Computed values

At the SevenNet-0 (machine-learned potential) level, Mg$_{4}$Bi$_{2}$O [I4/mmm, tetragonal] shows a bulk elastic modulus of 47 GPa.
At the DFT-PBEsol level, silver antimony telluride [Amm2, orthorhombic] shows a bulk elastic modulus of 61 GPa. In the lab, AgSbTe2 (Fm-3m) shows a bulk modulus of 45 GPa.
According to DFT (r2SCAN), HgMg$_{4}$Se$_{2}$Te$_{3}$ [R3m, rhombohedral] (+1.6% uniaxial strain along [11-20], other dimensions held) has a m$_{h}$* (harmonic average over directions) of 0.291 m_0, an energy relative to the unstrained structure of 1.595 meV per atom and a longitudinal stress in uniaxial tension (+) or compression (−) of 1.034 GPa.
At the rev-vdW-DF2 level, vanadium(III) chloride [C2/c, monoclinic] (at 2 GPa) shows a calculated bandgap of 0.19 eV. As measured, VCl3 (R-3) has a band gap of 2.08 eV (film, 1 layer, 4.3 K, scanning tunnelling spectroscopy).
At the PET-MAD-S 1.6 (machine-learned potential) level, Hf$_{2}$Nb$_{2}$C$_{3}$ [C2/m, monoclinic] shows a formation energy per atom of -0.90 eV per atom.
According to DFT (LDA), mercury chromite [I4$_{1}$/amd, tetragonal] (-3% biaxial strain in the (100) plane, other dimensions held) has a maximum spin magnetic moment on a single atom of 2.911 Bohr magnetons. Experimentally, HgCr2O4 (Fd-3m) has an ordered moment of 1.74 μB (for Cr, assuming a single magnetic phase, at a low temperature, by neutron diffraction, on a polycrystal).
At the HSE06+D3(BJ) level, selenium [C222$_{1}$, orthorhombic] (-2% uniaxial strain along [010]) shows an electron effective mass m* of 0.76 m_0.
According to MS2, AgAl [P2$_{1}$3, cubic] has a DOS within ~0.2 eV of E$_{F}$ of 0.213 states/eV per atom.
According to HSE06+D3(BJ), C14N2H6TeSe [P1] (remark: doubtful: the cell isn't fully relaxed) has an electron effective mass m* of 0.45 m_0.
At the OFR2 level, CrCo4Ga3 [P4/mmm] shows a formation energy per atom of -0.19 eV per atom.
According to rMGGAC, Ba$_{2}$MnNbO$_{6}$ [Fm-3m, cubic] (spins alternating (111) planes) has a DOS within ~0.4 eV of E$_{F}$ of 0.261 states/eV per atom and a maximum spin magnetic moment on a single atom of 3.770 Bohr magnetons.
According to DFT (r2SCAN), AgCrF$_{5}$ [Immm, orthorhombic] (no spin) (remark: doubtful: the average over energy may be far from the value at the Fermi level itself, and can even change the other way) has a DOS within ~0.4 eV of E$_{F}$ of 1.025 states/eV per atom.
At the DFT (LDA) level, Cs$_{2}$RuI$_{6}$ [Fm-3m, cubic] (remark: doubtful: it includes the strain energy of another functional's geometry) shows a formation energy per atom of -1.05 eV per atom.
At the DFT-PBEsol level, CoRuP$_{2}$ [P2$_{1}$/m, monoclinic] shows a volume of 12.3 Å^3/atom.
According to MACE-MPA-0 (machine-learned potential), Ca2ZnWO6 [I4/m] (remark: without LO-TO splitting) has a highest-frequency Γ mode without LO–TO splitting of 817 cm^-1.
At the vdW-DF-cx level, Ca$_{2}$BiTaO$_{6}$ [Fm-3m, cubic] (remark: doubtful) shows an electron effective mass m* of 0.57 m_0.
At the HISS level, LiLa2FeO6 [R-3] (remark: not the ground state) shows an electron effective mass m* of 1.50 m_0.
At the PET-OMat-S (machine-learned potential) level, La$_{2}$Pd$_{4}$Al$_{3}$Si [P-4m2, tetragonal] shows a formation energy per atom of -0.87 eV per atom.
At the DFT (r2SCAN) level, tellurium [P3$_{1}$21, trigonal] shows a volume of 36.2 Å^3/atom. Experiment gives Te (P3121) a volume of 33.77 Å³/atom (diffraction).
At the DFT-PBEsol level, sulphur [P3$_{1}$21, trigonal] (remark: doubtful) shows a volume of 24.9 Å^3/atom. In experiments on S (Fddd), the volume is 25.76 Å³/atom (298 K, diffraction).
At the DFT-PBEsol level, WTiSn$_{2}$Te$_{8}$ [C2/m, monoclinic] shows a formation energy per atom of -0.18 eV per atom.
According to PET-MAD-S 1.6 (machine-learned potential), 4H-ZnS [P63mc] (-0.5% biaxial strain in the (11-20) plane) has a volume of 19.5 Å^3/atom. When unstrained ZnS (4-layer polytype, P63mc) is measured, the volume is 19.81 Å³/atom (diffraction).
According to DFT (r2SCAN), Y$_{2}$CrAlO$_{6}$ [P4/mmm, tetragonal] (remark: not the ground state) has a volume of 10.5 Å^3/atom.
At the DFT (r2SCAN) level, In$_{4}$AsSb$_{3}$ [I-42m, tetragonal] shows a volume of 33.5 Å^3/atom.